Simulation summary

LuAsO4 (I41/a) by DFT (r2SCAN) → volume 11 Å³/atom [observed: LuAsO4 (I41/amd): volume 12.53 Å³/atom (diffraction)]
Y2Ti3O9 (Pmc21) by DFT (r2SCAN) → volume 12 Å³/atom
β-yttrium trialuminide (R-3m) by DFT (PBEsol) → volume 19 Å³/atom
Ga3Pd7 (C2/m) by DFT (r2SCAN) → volume 15 Å³/atom
Sb3AsS6 (Pmc21) by vdW-DF-cx → volume 23 Å³/atom
Mo6ScGd3O24 (P1) by DFT (r2SCAN) → volume 13 Å³/atom
K8Ag8Bi7GaCl40 (P-1), no spin by HSEsol → volume 30 Å³/atom
Pd4DyP3 (P4/mmm) by DFT (r2SCAN) → volume 16 Å³/atom
Na2Ni(C3H2O3N3)4·6H2O (P-1) by r²SCAN+rVV10 → volume 9 Å³/atom
RuGd3O7 (Cmc2_1) by DFT (r2SCAN) → volume 13 Å³/atom [observed: RuGd3O7 (Cmcm): volume 13.11 Å³/atom (diffraction)]
ordered Hf0.5Zr0.5W2 (F-43m) by DFT (r2SCAN) → volume 18 Å³/atom
CCPSe (C2/c) by r²SCAN+rVV10 → volume 22 Å³/atom